Simulation summary

formula, space group, case, experiment, method, remark, V/N [Å³ per atom]
Zr3Ru, Pm-3n, -, -, LDA, -, 18.7
TlZn₂Y, "Cmcm, no. 63", -, -, r2SCAN, -, 20.6
YBO₂Se, "Cmc2₁, no. 36", uniaxial [010] strain of +1.2%, -, PBEsol, -, 19.3
Bi₂SnZn, "Pmmn, no. 59", uniaxial [001] strain of +2%, -, MACE-MPA-0 (machine-learned potential), -, 28.3
B₄NP₂As, "Pmm2, no. 25", at 3 gigapascals, -, GFN1-xTB (tight binding), doubtful: it relaxed to a cell whose proportions differ from the given one's by over 8%, 13.0
SnMgSTe, "Amm2, no. 38", -, -, r2SCAN, -, 26.7
Zn₂Cd₅Se₇, "R3m, no. 160", -, -, HSE06, -, 27.3
Ag₂CoSc₃, "Cmmm, no. 65", -, -, r2SCAN, -, 18.2
ZrHfO₂Se₂, "Pmm2, no. 25", at 6 gigapascals, -, PBEsol, -, 18.5
SO₃, "P2₁/c, no. 14", uniaxial [001] strain of +2%, unstrained SO3 (P21/c): volume 13.78 Å³/atom (diffraction), rev-vdW-DF2, -, 13.3
GaSc3N4, C2/m, -, -, PBEsol, -, 10.8
InSb, "Cmcm, no. 63", -, InSb (F-43m): volume 33.85 Å³/atom (diffraction), r2SCAN, -, 28.8
W₃HfN₂, "P4mm, no. 99", -, -, PBEsol, -, 12.4
AlCuIrZr, "P4/nmm, no. 129", -, -, PET-OMat-S (machine-learned potential), -, 15.9
NbKO₃, "P4mm, no. 99", -1% (110) biaxial strain, unstrained NbKO3 (P4mm): volume 12.98 Å³/atom (diffraction), r2SCAN, -, 12.8
In₆BSb₇, "R3, no. 146", -, -, SevenNet-0+D3(BJ) (machine-learned potential), -, 31.7
Ru5CoNi2, I4/mmm, -, -, r2SCAN, -, 12.6
La2Rh2SiGeN2, Imma, at 2.5 GPa, -, PBEsol, -, 16.2
SiO₂, "P1, no. 1", -, volume 14.74 Å³/atom (diffraction), HSE06, -, 17.1
Al₄Ga₃LiCa₂, "P4̄m2, no. 115", -, -, r2SCAN, -, 19.9
YCaB₂Se₆, "R3̄, no. 148", -, -, BLYP, -, 27.9
Ba3Co, Cmmm, -, -, r2SCAN, -, 47.4
CuCsAs, "C2/m, no. 12", -1.5% (100) biaxial strain, -, r2SCAN+D3(BJ), -, 29.9
SnRe₃S₄Te₄, "R3m, no. 160", -, -, PBEsol, -, 24.3